DFT results

| crystal | symmetry | case | functional | c-axis lattice thermal conductivity at room temperature from the Boltzmann transport equation with r2SCAN [W m-1 K-1] | observed |
|---|---|---|---|---|---|
| aluminium tantalate | I41md | temperature: 300 | r²SCAN | 10.60 | AlTaO4 (C2/m): thermal conductivity = 3.9 W/(m K) (polycrystal, 94.5% dense, 298 K, laser flash with DSC heat capacity) |
| scheelite zirconium germanate | - | temperature: 300 | r²SCAN | 9.58 | - |